With PBEsol, we obtain for α-cristobalite silicon(IV) oxide (remark: without LO-TO splitting) a highest optical phonon frequency at Γ of 1184 cm-1. Experimentally, it has a highest zone-centre phonon of 1196 cm⁻¹ (powder, infrared spectroscopy).

With PBEsol, we obtain for orthorhombic NbW (space group Cmmm, no. 65) (uniaxial strain ε = +0.75% along [010]) (remark: without LO-TO splitting) a highest optical phonon frequency at Γ of 237 cm-1.

Calculations on a sheet of ZrSSe (+0.5% biaxial strain in its plane) with SevenNet-l3i5+D3(BJ) (machine-learned potential) (remark: without LO-TO splitting) yield a highest optical phonon frequency at Γ of 339 cm-1.

Calculations on trigonal ordered Mg0.5Zn0.5S0.5Se0.5 (space group P3m1, no. 156) with PBE+D3(BJ) (remark: without LO-TO splitting) yield a highest optical phonon frequency at Γ of 365 cm-1.

Calculations on trigonal In3NP2 (space group P3m1, no. 156) with r2SCAN (remark: without LO-TO splitting) yield a highest optical phonon frequency at Γ of 503 cm-1.

With LDA, we obtain for tetragonal Sr2ZrSnO6 (space group I4/m, no. 87) (remark: without LO-TO splitting) a highest optical phonon frequency at Γ of 803 cm-1.

With GFN1-xTB (tight binding), we obtain for a nanosheet of MoS2 (moly disulfide) (in-plane uniaxial ε = +1.6%, ⊥ shortest lattice translation, other dimensions kept constant) (remark: without LO-TO splitting) a highest optical phonon frequency at Γ of 405 cm-1.

Calculations on zincblende aluminium arsenide (under 2 GPa) with PBEsol (remark: without LO-TO splitting) yield a highest optical phonon frequency at Γ of 364 cm-1. In experiments on AlAs (zinc blende, F-43m) at ambient pressure, the highest zone-centre phonon is 363 cm⁻¹ (Raman).

Calculations on monoclinic Na2ZnHfO4 (space group C2/m, no. 12) (shear strain of +1.2% between the [010] and [100] directions) with SevenNet-l3i5+D3(BJ) (machine-learned potential) (remark: without LO-TO splitting) yield a highest optical phonon frequency at Γ of 603 cm-1.

With PBE+D3(BJ), we obtain for rhombohedral ordered AlTe0.5Se0.5 (space group R3m, no. 160) (remark: without LO-TO splitting) a highest optical phonon frequency at Γ of 446 cm-1.

Calculations on NaAu2N (space group P4/mmm) with SevenNet-l3i5 (machine-learned potential) (remark: without LO-TO splitting) yield a highest optical phonon frequency at Γ of 588 cm-1.

Calculations on tetragonal AgCuIn4 (space group I422, no. 97) (uniaxial strain ε = +1% along [001]) with r2SCAN (remark: without LO-TO splitting) yield a highest optical phonon frequency at Γ of 176 cm-1.

Calculations on B2 MgAg (biaxial ε_∥ = +0.75%, (111) plane) with vdW-DF-C09 (remark: without LO-TO splitting) yield a highest optical phonon frequency at Γ of 232 cm-1.

With PET-OMat-S (machine-learned potential), we obtain for orthorhombic GeSi2 (space group Imma, no. 74) (under 6 GPa) (remark: without LO-TO splitting) a highest optical phonon frequency at Γ of 526 cm-1.

With PBEsol, we obtain for hexagonal WC (tungsten monocarbide) (space group P63mc, no. 186) (remark: without LO-TO splitting) a highest optical phonon frequency at Γ of 721 cm-1.

With PBEsol, we obtain for a nanosheet of SnSb2S2Te2 (ε_biax = -0.5% in plane) (remark: without LO-TO splitting) a highest optical phonon frequency at Γ of 238 cm-1.